First-principles data

r²SCAN+rVV10 run on rhombohedral H₂HfSe (space group R3̄m, No. 166) finished: average volume per atom = 12.7 Å^3/atom
PET-OMAD-S (machine-learned potential) run on tetragonal CuHfPt₂ (space group I4/mmm, No. 139) finished: average volume per atom = 15.2 Å^3/atom
HSEsol run on Li3Ga (space group Fm-3m), -3.6% biaxial strain in the (110) plane finished: average volume per atom = 14.7 Å^3/atom
DFT-r2SCAN run on rhombohedral CaCu₂Pt₆Sr₃ (space group R3m, No. 160) finished: average volume per atom = 19.1 Å^3/atom
DFT-PBEsol run on cubic IrPdSi (space group F4̄3m, No. 216) finished: average volume per atom = 14.7 Å^3/atom
r²SCAN+D3(BJ)-ATM run on rhombohedral CLiLuO₆Si (space group R3, No. 146) finished: average volume per atom = 11.3 Å^3/atom
vdW-DF2 run on AlO (space group Imm2) finished: average volume per atom = 15.3 Å^3/atom
r²SCAN+D3(BJ)-ATM run on monoclinic Ag₂HgS₃SeSi (space group Cm, No. 8) finished: average volume per atom = 22.8 Å^3/atom
HISS run on orthorhombic Ag₂CaSe₄Si (space group I222, No. 23) finished: average volume per atom = 24.6 Å^3/atom
PET-MAD-S 1.6 (machine-learned potential) run on rhombohedral CsF₆I (space group R3̄, No. 148), -2% biaxial strain in the (10-10) plane finished: average volume per atom = 18.2 Å^3/atom
optPBE-vdW run on LaGeAl (space group P63/mmc) finished: average volume per atom = 24.0 Å^3/atom; vs experiment: LaGeAl (I41md): volume 23.23 Å³/atom (diffraction)
DFT-PBEsol run on trigonal F₆HfNa₂ (space group P3̄1m, No. 162) finished: average volume per atom = 14.0 Å^3/atom
DFT-PBEsol run on tetragonal NiPd₅ (space group P4/mmm, No. 123) finished: average volume per atom = 13.9 Å^3/atom
r²SCAN+rVV10 run on tetragonal Al₃CoNiRu (space group P4mm, No. 99) finished: average volume per atom = 12.1 Å^3/atom
DFT-HSE06 run on cubic AsBaNa (space group F4̄3m, No. 216) finished: average volume per atom = 34.9 Å^3/atom
r²SCAN+D3(BJ) run on rhombohedral P₂ScTi (space group R3̄m, No. 166), at 10 GPa finished: average volume per atom = 15.5 Å^3/atom
DFT-r2SCAN run on rock-salt CHf (space group Fm3̄m, No. 225), +1.5% uniaxial strain along [110] finished: average volume per atom = 12.6 Å^3/atom
WC run on tetragonal PbSnTe₂ (space group P4/mmm, No. 123) finished: average volume per atom = 32.9 Å^3/atom
HSEsol run on tetragonal As₂KTa (space group I4̄2d, No. 122) finished: average volume per atom = 33.0 Å^3/atom
DFT (LDA) run on CaGe (space group Cmcm) finished: average volume per atom = 23.5 Å^3/atom
DFT-HSE06 run on Pb2SeTe (space group Pmm2), +0.8% uniaxial strain along [010] finished: average volume per atom = 32.8 Å^3/atom
DFT-r2SCAN run on HgMg2S2Se (space group R3m) finished: average volume per atom = 24.9 Å^3/atom
DFT-r2SCAN run on cubic Pd₃Zn (space group Pm3̄m, No. 221), +1.5% biaxial strain in the (001) plane finished: average volume per atom = 14.6 Å^3/atom
DFT-HSE06 run on monoclinic AuTa₅ (space group C2/m, No. 12) finished: average volume per atom = 17.9 Å^3/atom